Simulation summary

SnCuO₂ (No. 99), sheet, 3-layer stack; r2SCAN+SOC; electron work function: 5.23 eV
Ti₂HfCN₂ (No. 44), (010) surface plane, film thickness 4.3 Å; DFT (PBEsol); electron work function: 2.81 eV
TaWTe2S2, sheet; MS2 (remark: doubtful); electron work function: 5.12 eV
HfSnO₄ (No. 65), (010) surface plane, film thickness 3.4 Å; DFT (PBEsol); electron work function: 5.93 eV
Pt₂Si₃ (No. 194), (0001) surface plane, film thickness 12.1 Å; DFT (PBE); electron work function: 4.34 eV
TaAsP (C2/m), (100) surface, 4.0 Å film; DFT (PBE); electron work function: 5.14 eV
ZrPbPBr (Pmn21), sheet, 1 layer; PBE+D3(BJ); electron work function: 4.22 eV
PdNiSi2 (Pmn21), (010) surface, 16.1 Å film; DFT (PBEsol); electron work function: 4.84 eV
Pt₂Al₃ (No. 164), (10-10) surface plane, film thickness 14.6 Å; DFT-LDA; electron work function: 4.61 eV
LiMg₂Sn (No. 8), (010) surface plane, film thickness 5.0 Å; DFT-LDA; electron work function: 3.63 eV
TaNbN₂ (No. 44), (100) surface plane, film thickness 7.3 Å; r2SCAN meta-GGA; electron work function: 4.36 eV
MoReS₄ (No. 59), sheet, 1-layer; PBE+D3(BJ); electron work function: 4.50 eV
MgCd₂O₃ (No. 164), (10-10) surface plane, film thickness 11.2 Å; DFT (PBEsol); electron work function: 4.98 eV
Al (Fm-3m), (110) surface, 8.5 Å film; r2SCAN meta-GGA; electron work function: 3.97 eV [expt.: work function = 4.28 eV (fcc, (110) face)]
TiPtSi₂ (No. 31), (010) surface plane, film thickness 5.5 Å; r2SCAN meta-GGA; electron work function: 4.14 eV
Rh₂Al₉, (001) film, roughly 9 Å in thickness, outermost Al sites occupied by Pt; DFT (PBEsol); electron work function: 4.72 eV
hexagonal graphite (C), sheet, 3-layer stack; HSE06 hybrid DFT; electron work function: 4.35 eV [expt.: C (graphene, P63/mmc): work function = 4.6 eV (monolayer)]
B2 NiAl (Pm-3m), (110) surface, 8.2 Å film; DFT (PBE); electron work function: 4.77 eV [expt.: work function = 4.81 eV (CsCl structure (B2), (110) face, photoemission low-energy cutoff)]
CoAgCu₃ (No. 44), (010) surface plane, film thickness 7.3 Å; DFT (PBE); electron work function: 4.40 eV
CrTaO₄ (No. 65), (100) surface plane, film thickness 6.5 Å; vdW-DF-C09; electron work function: 5.05 eV
WNb, (100) film, roughly 10 Å in thickness, outermost Nb sites occupied by Re; DFT-LDA; electron work function: 4.49 eV
C14 ZrAl₂, (10-10) surface plane, film thickness 9.1 Å; r2SCAN meta-GGA; electron work function: 3.78 eV
WGeSi (No. 12), (001) surface plane, film thickness 18.3 Å; WC; electron work function: 4.80 eV
V₂N₃ (No. 164), (10-10) surface plane, film thickness 4.8 Å; DFT (PBEsol); electron work function: 3.89 eV